HSE06 hybrid DFT run on AuCuSn6 [R-3, no. 148] finished: density of states N(E) averaged over approximately EF ± 0.2 eV = 0.424 states/eV per atom
MACE-MPA-0+D3(BJ) (machine-learned potential) run on Al4As5In2Sb [P3m1, no. 156], under biaxial strain of +0.5% in the (0001) plane finished: ΔE vs. the undeformed cell = 0.543 meV atom⁻¹, mean in-plane stress σ∥ (positive = tensile) = 0.671 GPa
HSE06 hybrid DFT run on CoPd6 [C2/m, no. 12], same cell size and shape as Pd6Pt finished: density of states N(E) averaged over approximately EF ± 0.2 eV = 0.483 states/eV per atom, spin polarisation of the electronic states near the Fermi level = -49.32 %, largest local spin magnetic moment μ_spin = 2.596 μB
r2SCAN meta-GGA run on MnGe [P213], +1.5% uniaxial strain along [001] finished: density of states N(E) averaged over approximately EF ± 0.2 eV = 0.426 states/eV per atom, spin polarisation of the electronic states near the Fermi level = -12.57 %, largest local spin magnetic moment μ_spin = 2.552 μB; vs measured: MnGe (P213): ordered moment 1.81 μB (for Mn, in a model of a helix of constant moment, at 1.8 K, by neutron diffraction, on a powder)